Benchmark for ErBr3 (R-3)

Formation energy: calculated: optB86b-vdW -1.896 eV/atom; vdW-DF3-opt2 -1.888 eV/atom | measured: -835.9 kJ/mol, or -2.166 eV/atom (formation enthalpy, powder, 298.15 K, solution calorimetry in HCl); -836 kJ/mol, or -2.17 eV/atom (formation enthalpy); -205 kcal/mol, or -2.22 eV/atom (formation enthalpy, 298 K)
Density: calculated: optB86b-vdW 5.08 g/cm³; vdW-DF3-opt2 5.15 g/cm³ | measured: 4.93 g/cm³ (FeCl3 type)